Calculated properties

r²SCAN+rVV10 run on CsBi3S5 in Pnma finished: average volume per atom = 29.0 A^3/atom; vs experiment: volume = 28.82 Å³/atom (diffraction)
PBEsol run on Ac₂O₆PbTh₂ in I4/mmm, No. 139 finished: total magnetic moment per atom = 0.00 μB/atom
r2SCAN run on B₂MgO₆Sr₂ in R3̄m, No. 166 finished: total magnetic moment per atom = 0.00 μB/atom
r²SCAN+U run on CuCoMn2O6 in P1 finished: average volume per atom = 9.7 A^3/atom
r²SCAN+rVV10 run on AuClI₂ in I4/mcm, No. 140, NSP calculation finished: E_form = -0.15 eV/atom
r²SCAN+rVV10 run on AgBrOPb in P4/nmm, No. 129 finished: average volume per atom = 22.1 A^3/atom
r2SCAN run on Ni2Po2Br in R-3m finished: E_form = -0.14 eV/atom
r2SCAN run on strontium diazide in I4/mmm, No. 139 finished: mass density = 2.58 g cm⁻³, E_compound − E_competing phases = 89 meV per atom, cohesive energy = 4.55 eV/atom; vs experiment: Sr(N3)2 (Fddd): density = 2.73 g/cm³
r2SCAN run on NaC8 in P6/mmm finished: total magnetic moment per atom = 0.00 μB/atom
r2SCAN run on SbPO4 in P21/m finished: mean effective mass m* of the heavier charge carrier = 2.46 m0, mean effective mass ratio max(me*, mh*)/min(me*, mh*) = 2.36
PBEsol run on trilithium niobate in Pmn2₁, No. 31 finished: average volume per atom = 11.1 A^3/atom; vs experiment: Li3NbO4 (C2/m): volume = 9.39 Å³/atom (20 K, diffraction)
HSE06+D3 run on PdIBr in Pmn21 finished: E_form = -0.33 eV/atom
r²SCAN+rVV10 run on BiCaIn₂ in P4/mmm, No. 123 finished: spectral width of the hyperbolic region = 0.00 eV, chroma C* = 4, perceptual lightness L* = 88, a* value = 2, yellowness (b*) = 3, minimum plasma energy over polarizations = 6.20 eV
r2SCAN run on orthorhombic strontium tin oxide in Pnma, No. 62 finished: pressure derivative of the average refractive index (dn/dP) = -4.19 10⁻³ per GPa, highest photoelastic stress coefficient = 3.53 per TPa, maximum acousto-optic figure of merit M2 for longitudinal waves = 2.42 10⁻¹⁵ s³/kg, largest Brillouin scattering figure of merit n⁷p²/ρv = 61.8 10⁻⁹ m² s/kg
r²SCAN+rVV10 run on MgSb₂Se₄ in Fd3̄m, No. 227 finished: calculated energy band gap = 1.05 eV
r²SCAN+rVV10 run on AuBaGe in P6₃/mmc, No. 194 (remark: the magnetic order is undecided) finished: total magnetic moment per atom = 0.05 μB/atom